| compound | space group | case | observed | method | remark | result |
|---|---|---|---|---|---|---|
| GaAl3Sb4 (gallium aluminum antimonide) | R3m | -1.5% biaxial strain in the (0001) plane | - | PET-OMat-S (machine-learned potential) | - | elastic strain energy 4.746 meV/atom; mean in-plane stress σ∥ (positive = tensile) -1.720 GPa |
| CoCu | Pmmn | - | - | PET-OMat-S (machine-learned potential) | - | wavenumber of the lowest-lying optical phonon at the Brillouin zone centre (negative if imaginary) 131.0 cm^-1 |
| B1 KCl | - | - | electronic permittivity 2.2 (sylvite, above 10^12 Hz), refractive index 1.4904 (sylvite, at 589.33 nm, in air) | DFT (LDA) | - | mean electronic dielectric constant ε∞ 2.514; long-wavelength refractive index n∞ averaged over polarisation directions 1.585; optical birefringence (extraordinary minus ordinary) 0.000 |
| VMo2NiSi2 (vanadium molybdenum nickel silicide) | Pmma | - | - | SevenNet-0 (machine-learned potential) | - | wavenumber of the lowest-lying optical phonon at the Brillouin zone centre (negative if imaginary) 64.58 cm^-1 |
| GeSSe | C2/m | - | - | DFT (LDA) | - | ΔHf -0.25 eV per atom |
| SnZn2S3 (tin zinc sulfide) | P3m1 | - | - | DFT (LDA) | doubtful: the gap is so narrow that the bands may be inverted | hole effective mass (harmonic mean over directions) 0.474 m_e |
| KScHf2O6 | Amm2 | at 15 GPa | - | DFT-PBEsol | - | theoretical smallest valence-to-conduction band gap at the same k-point 3.871 eV |
| BiAlSe3 (bismuth aluminum selenide) | R3c | - | - | DFT-PBE | - | cell volume per atom 25.8 Å³/atom |
| W2SSe3 | - | sheet, -0.5% biaxial strain in its plane | - | SCAN | - | theoretical energy gap 0.00 eV |
| Sc2AlN3 (scandium aluminum nitride) | Cm | - | - | MACE-MPA-0 (machine-learned potential) | - | modulus of rigidity (Hill average) 64.00 GPa; Young's modulus (Voigt–Reuss–Hill average) 167.0 GPa; Voigt-Reuss-Hill Poisson ratio ν_VRH 0.305; polycrystalline longitudinal sound velocity 8.008 km s⁻¹; transverse acoustic velocity vT in polycrystalline form 4.245 km s⁻¹; Debye temperature (elastic) 610.5 K |
| SrIn2 intermetallic | P6/mmm | - | - | SCAN | - | electronic DOS in a window of about ±0.2 eV centered on the Fermi energy 0.506 states/eV per atom |
| Pb2AlNbO6 (lead aluminum niobium oxide) | P4/mmm | - | - | DFT-PBE | without LO-TO splitting | highest optical phonon frequency at Γ 682 cm^-1 |
| clinopyroxene CaCoSi2O6 | - | spins ferromagnetic | - | HSEsol | doubtful | theoretical energy gap 4.19 eV |
| AlAg intermetallic | P4/nmm | - | - | DFT-PBEsol | - | D_calc 6.881 g/cm^3; average nearest-neighbor distance 2.715 angstrom; lattice parameter along the a axis 3.439 angstrom; c 5.504 angstrom; ⟨dNN⟩ (Ag site, 10-fold coordination) 2.795 angstrom |
| FePtPdNi | Pmmm | -2% uniaxial strain along [001] | - | optB86b-vdW | - | electronic DOS in a window of about ±0.2 eV centered on the Fermi energy 0.935 states/eV per atom; Fermi-surface average of vF 2.822 10⁵ m/s; DOS spin polarization near EF -59.16 %; maximum local spin moment 3.146 μ_B |
| Cu2GaAlS4 (copper gallium aluminum sulfide) | I-4 | +2.25% biaxial strain in the (001) plane | - | PBE+D3(BJ) | - | effective mass of electrons 0.17 m_e |
| Ba2SrZr3O9 (barium strontium zirconium oxide) | Cmmm | - | - | DFT-PBE | doubtful | hole effective mass (harmonic mean over directions) 1.225 m_e |
| Cr2Te3 | P-31c | - | net moment 0.8 μB/atom (from magnetisation measurements) | DFT-PBEsol | - | magnetic moment per atom 1.21 μB/atom |
| CuSb4AlTe8 | C2/m | - | - | rev-vdW-DF2 | - | cell volume per atom 29.6 Å³/atom |
| Mg2LaTaN4 (magnesium lanthanum tantalum nitride) | I-4m2 | - | - | PET-OMat-S (machine-learned potential) | without LO-TO splitting | highest optical phonon frequency at Γ 623 cm^-1 |
| Cs2K3AgO2Te | P-4m2 | - | - | MACE-MPA-0 (machine-learned potential) | - | single-crystal elastic constant C44 8.25 GPa; Voigt-Reuss-Hill Poisson ratio ν_VRH 0.293; polycrystalline longitudinal sound velocity 3.147 km s⁻¹; transverse acoustic velocity vT in polycrystalline form 1.704 km s⁻¹; Debye temperature (elastic) 172.9 K |
| NiCu7In4 intermetallic | P-3m1 | - | - | PET-OMat-S (machine-learned potential) | - | cell volume per atom 15.0 Å³/atom |
| SnSi5C6 | P3m1 | - | - | GFN1-xTB (tight binding) | - | single-crystal elastic constant C13 82.83 GPa; single-crystal elastic constant C33 425.6 GPa; single-crystal elastic constant C44 96.19 GPa; Voigt-Reuss-Hill Poisson ratio ν_VRH 0.244; hardness (Vickers, empirical estimate) 18.70 GPa; polycrystalline longitudinal sound velocity 9.617 km s⁻¹ |
| CuPt-ordered Ga2PAs | - | - | - | r2SCAN+D4 | - | cell volume per atom 21.2 Å³/atom |
| RbLiSO | P3m1 | - | - | GW (G0W0 from PBEsol) | - | theoretical energy gap 2.76 eV |
| CsGa7 intermetallic | R-3m | -3% uniaxial strain along [1-100] | unstrained CsGa7 (R-3m): volume 22.97 Å³/atom (diffraction) | PET-OMAD-S (machine-learned potential) | - | cell volume per atom 22.1 Å³/atom |
| TaAg intermetallic | P4/nmm | - | - | PET-OMAD-S (machine-learned potential) | without LO-TO splitting | highest optical phonon frequency at Γ 166 cm^-1 |
| Cs2PdI6 (cesium palladium iodide) | I4/mmm | - | - | DFT-r2SCAN | - | ΔHf -1.09 eV per atom |
| Ta2WMoC4 (tantalum tungsten molybdenum carbide) | Amm2 | -1.5% biaxial strain in the (010) plane | - | DFT-PBEsol | - | cell volume per atom 10.5 Å³/atom |
| SnWO5 (tin tungsten oxide) | Pm | +3.6% shear strain between [100] and [010] | - | DFT-PBE | doubtful: the cells may differ in a second way, such as a distortion that only some of them made, so their differences needn't come from the stated change | average nearest-neighbor distance 1.898 angstrom |
| Ru3Cu4Al3 intermetallic | Pm | at 10 GPa | - | vdW-DF-cx | - | theoretical energy gap 0.00 eV |
| RbScO2 (rubidium scandium oxide) | P6_3/mmc | -4.5% biaxial strain in the (0001) plane | unstrained RbScO2 (P63/mmc): volume 14.63 Å³/atom (diffraction) | DFT-r2SCAN | - | cell volume per atom 13.5 Å³/atom |